DFT results

At the r2SCAN meta-GGA level, Na5InO4 (Pmmn) shows an incompressibility of 56 GPa.
At the r2SCAN meta-GGA level, Zr2FeH5 (P4/ncc) shows an incompressibility of 138 GPa.
At the r2SCAN meta-GGA level, Mn4FeGe3 (P-31m) shows an incompressibility of 109 GPa.
According to r2SCAN meta-GGA, NaLaSe2 (C2/m) has an incompressibility of 39 GPa.
At the r2SCAN+rVV10 level, Ca3Al2F12 (Ia-3d) shows an incompressibility of 67 GPa.
At the r2SCAN+rVV10 level, CdInF3 (P4/nmm) shows an incompressibility of 54 GPa.
According to r2SCAN meta-GGA, BaLaInSiO6 (F-43m) has an incompressibility of 176 GPa.
At the r2SCAN+rVV10 level, Ba5Ir4As4Br2F4 (I4/mmm) shows an incompressibility of 67 GPa.
According to r2SCAN meta-GGA, ThNbB4 (Cmmm) has an incompressibility of 212 GPa.
According to r2SCAN+rVV10, Lu5Bi3S12 (P21/m) has an incompressibility of 37 GPa.
At the r2SCAN meta-GGA level, Te3SO12 (P-1) shows an incompressibility of 45 GPa.
At the r2SCAN+rVV10 level, Li4Ag5CuCd4In10S24 (P-4) shows an incompressibility of 54 GPa.
According to r2SCAN meta-GGA, Hf2Zn2N (P-1) has an incompressibility of 123 GPa.
According to r2SCAN+D4, La2PtAuBi2 (P-3m1) has an incompressibility of 76 GPa.
According to r2SCAN meta-GGA, Ta3Ru8Sn5 (Cm) has an incompressibility of 197 GPa.
According to r2SCAN+rVV10, Li4Ba2SrBi4 (Immm) has an incompressibility of 32 GPa.
At the r2SCAN+D4 level, AlTa4Se9 (P3m1) shows an incompressibility of 29 GPa.
According to r2SCAN meta-GGA, MgS (P4/m) has an incompressibility of 73 GPa. Experimentally, MgS (Fm-3m) has a bulk modulus of 78.9 GPa (powder, high-pressure equation of state).
At the r2SCAN meta-GGA level, ScCu3Al2 (Cmmm) shows an incompressibility of 121 GPa.
At the r2SCAN+rVV10 level, Tl4SiCS6 (P-1) shows an incompressibility of 20 GPa.
At the r2SCAN meta-GGA level, Bi2(SO3)(SO4)2 (Cc) shows an incompressibility of 40 GPa.
At the r2SCAN+rVV10 level, BaSr2La2ThTe6 (P-4m2) shows an incompressibility of 50 GPa.
At the r2SCAN meta-GGA level, Na2BiNbO6 (P21/c) shows an incompressibility of 121 GPa.
At the r2SCAN+rVV10 level, Cs2InAlF6 (Fm-3m) shows an incompressibility of 47 GPa.
At the r2SCAN meta-GGA level, GeTa2O6 (Cc) shows an incompressibility of 133 GPa.
According to r2SCAN meta-GGA, MoB2O6 (P2/c) has an incompressibility of 34 GPa.
According to r2SCAN meta-GGA, Sr2CuSF3 (P4/nmm) has an incompressibility of 74 GPa.
At the r2SCAN meta-GGA level, RbKHf4Sb4ON (P2/m) shows an incompressibility of 57 GPa.
At the r2SCAN+rVV10 level, ordered SrTe0.4S0.6 (R-3m) shows an incompressibility of 46 GPa.
At the r2SCAN meta-GGA level, LiGdOSe (P4/nmm) shows an incompressibility of 69 GPa.
According to r2SCAN meta-GGA, PtGeSi (F-43m) has an incompressibility of 145 GPa.
At the r2SCAN+rVV10 level, MgTe (P3m1) shows an incompressibility of 33 GPa.